First-principles data

[HSE06 hybrid DFT] GeInSbTe4, sheet (remark: doubtful): ionization energy = 5.60 eV
[PET-OMat-S (machine-learned potential)] orthorhombic ordered W0.5Mo0.5 (Cmmm), +1.6% axial strain along [001] at fixed cross-section: lowest zone-center optical phonon frequency (negative if imaginary) = 129.9 1/cm
[DFT (PBE)] trigonal Ti2Si3C5 (P3m1), uniaxial strain ∥ [0001]: +0.5% (remark: doubtful): effective mass of electrons = 0.95 m_0
[MACE-MPA-0 (machine-learned potential)] rhombohedral Ta4Mo2RuCo (R-3m): arithmetic mean of the Voigt and Reuss shear moduli = 114.5 GPa, Hill Young's modulus EH = 301.6 GPa, elastic stiffness constant C11 = 427.0 GPa, elastic stiffness constant C12 = 195.7 GPa, elastic stiffness constant C13 = 202.6 GPa, elastic stiffness constant C33 = 412.2 GPa
[HSE06 hybrid DFT] InAl3N4 (P3m1): calculated minimum direct band gap = 2.470 eV
[PET-MAD-S 1.6 (machine-learned potential)] rock-salt vanadium monocarbide (Fm-3m): bulk modulus B0 = 248 GPa
[DFT (PBE)] tetragonal FePt2Ni (P4/mmm), at p = 4.5 GPa: bare c-axis plasma frequency ωp,c = 5.716 eV, mean ρ0 × λ over crystal directions = 8.193 10⁻¹⁶ Ω m², resistivity–mean free path product in the basal plane = 7.899 10⁻¹⁶ Ω m², (ρλ)_c = 8.853 10⁻¹⁶ Ω m²
[DFT-LDA] alpha-cristobalite germania, uniaxial strain ∥ [110]: -0.5%: atomic volume = 12.9 Å³ per atom [experiment: unstrained GeO2 (P42/mnm): volume 9.22 Å³/atom (diffraction)]
[r2SCAN+D3(BJ)] Bi2Sb4SeTe8 (Cm), +3% biaxial strain in the (100) plane: lattice parameter a = 22.01 angstrom, unit-cell parameter b = 4.420 angstrom, cell length c = 11.77 angstrom, D_calc = 6.560 g/cm^3, mean nearest-neighbor separation = 2.997 angstrom, minimum first-shell distance around Sb = 2.726 angstrom
[DFT (PBEsol)] Ti3W4 (Fmmm), +1.6% uniaxial strain along [001], other dimensions held: density of states within about 0.2 eV of the Fermi energy = 1.221 states/eV per atom
[DFT (PBEsol)] trigonal Mg4Ta2S9 (P-3c1): bulk modulus B0 = 75 GPa
[DFT (PBEsol)] AuAlHf2O6 (Pmm2), at 5 GPa: lattice parameter a = 3.514 angstrom, unit-cell parameter b = 8.893 angstrom, cell length c = 4.009 angstrom, D_calc = 8.972 g/cm^3, mean nearest-neighbor separation = 1.962 angstrom, average nearest-neighbor distance at the 5-coordinate Hf site = 2.009 angstrom
[HSE06@PBE] CaCdS2O8 (Amm2), +2.4% uniaxial strain along [100]: calculated minimum direct band gap = 5.948 eV
[LDA (VWN)] L10 CoPd: calculated bandgap energy = 0.00 eV [experiment: Pd0.5Co0.5 (alloy): band gap 0 eV (metallic, no gap)]
[r2SCAN meta-GGA] hexagonal lanthana, (0001) biaxial strain, ε = -3%: atomic volume = 16.0 Å³ per atom [experiment: unstrained La2O3 (Ia-3): volume 18.62 Å³/atom (diffraction)]
[DFT (PBE)] orthorhombic ordered Zn0.5Hg0.5S0.75Se0.25 (Pmm2), uniaxial strain ∥ [100]: -0.8%: atomic volume = 24.1 Å³ per atom
[r2SCAN meta-GGA] orthorhombic ordered Ge0.25Si0.75 (Pmc2_1), under +2.25% shear between [001] and [100]: calculated minimum direct band gap = 0.589 eV
[PBE+D3] hexagonal barium disilicide (P6/mmm): ΔHf = -0.32 eV/atom [experiment: BaSi2 (Pnma): formation enthalpy -140 kJ/mol (powder, Knudsen effusion vapour pressures)]
[PET-OMat-S (machine-learned potential)] monoclinic NaCu3Ru2S6 (C2/m), under +3.38% shear between [100] and [010]: strain energy = -0.657 meV atom⁻¹, shearing stress (τ) = 0.208 GPa
[HSE06@PBE] ZrNCl, sheet, -1.2% biaxial strain in its plane: calculated minimum direct band gap = 3.270 eV
[r2SCAN meta-GGA] ScRu2 (P63/mmc): ΔHf = -0.42 eV/atom
[MACE-MPA-0 (machine-learned potential)] monoclinic ZrWO5 (C2), atomic ordering with C2 symmetry: arithmetic mean of the Voigt and Reuss shear moduli = 61.73 GPa, Hill Young's modulus EH = 165.3 GPa, ω_max(Γ) of the simulation cell = 929.5 1/cm, total energy with respect to the Amm2-ordered phase = -50.89 meV atom⁻¹
[PBE+D3] trigonal ordered GaTe0.25Se0.75 (P3m1): effective mass of electrons = 0.09 m_0
[PET-MAD-S 1.6 (machine-learned potential)] tetragonal KLiHI (P4mm): atomic volume = 27.6 Å³ per atom